FeB4 [Pnnm], at 7.5 GPa | PBEsol | average volume per atom 6.9 Å^3/atom; vs experimental value: FeB4 (Pnnm) at ambient pressure: volume 7.28 Å³/atom (diffraction)
RbS2Y [R-3m], (11-20) biaxial strain, ε = +2% | PBE (remark: without LO-TO splitting) | highest optical phonon frequency at Γ 256 cm^-1
AlSn [P-6m2], ε_[0001] = -4.5%, uniaxial | LDA | density of electronic states g(E) within roughly 0.2 eV on either side of the Fermi level 0.371 states/eV per atom | uniaxial tensile stress (negative in compression) -5.850 GPa
BiSb [Fm-3m] | r2SCAN+rVV10 (remark: doubtful: it includes the strain energy of another functional's geometry) | heat of formation 0.05 eV per atom
CaF2-type nickel disilicide, uniaxial ε_[001] = -3%, ε_⊥ = 0 | r²SCAN | density of electronic states g(E) within roughly 0.2 eV on either side of the Fermi level 0.260 states/eV per atom | ⟨v_F⟩ 6.478 10⁵ m/s | strain energy 8.285 meV/atom | uniaxial tensile stress (negative in compression) -6.970 GPa
TaNbO5 [P2/m] | PBEsol (remark: doubtful) | direction-averaged hole mass m_h (harmonic mean) 4.059 m0
GeO4Si [Cmmm], ε_[100] = +2%, uniaxial | r²SCAN | direction-averaged hole mass m_h (harmonic mean) 1.304 m0 | strain energy 4.914 meV/atom | uniaxial tensile stress (negative in compression) 9.574 GPa
lanthanum yttriate [P3m1], (10-10) biaxial strain, ε = -1.5% | SevenNet-l3i5+D3(BJ) (machine-learned potential) (remark: without LO-TO splitting) | highest optical phonon frequency at Γ 489 cm^-1
Al2InN4Sc [P3m1], under biaxial strain of +2% in the (10-10) plane, other dimensions fixed | rVV10 | electron band mass 0.25 m0
AgFeInPd [F-43m], P = 4 GPa | AM05 | net magnetic moment μ 0.78 μB/atom
scheelite-type silver pertechnetate, P = 3 GPa | PET-OMat-S (machine-learned potential) | average volume per atom 13.5 Å^3/atom; vs experimental value: AgTcO4 (I41/a) at ambient pressure: volume 13.84 Å³/atom (100 K, diffraction)
Bi4CrMo [C2], ε_[001] = +2%, uniaxial | PET-OMat-S (machine-learned potential) | average volume per atom 27.0 Å^3/atom
CN3Ti4 [C2/m], (001) biaxial strain, ε = +1.5% | GFN1-xTB (tight binding) | average volume per atom 9.5 Å^3/atom
rock salt titanium(III) nitride [Fm-3m], ε_[001] = -3%, uniaxial | GFN1-xTB (tight binding) | average volume per atom 9.1 Å^3/atom; vs experimental value: unstrained TiN (Fm-3m): volume 9.49 Å³/atom (diffraction)
Al2Cu2Ni [R3m] | LDA | density of electronic states g(E) within roughly 0.2 eV on either side of the Fermi level 0.465 states/eV per atom
CuAl3 [C2/m] | EAM (force field) | average volume per atom 14.1 Å^3/atom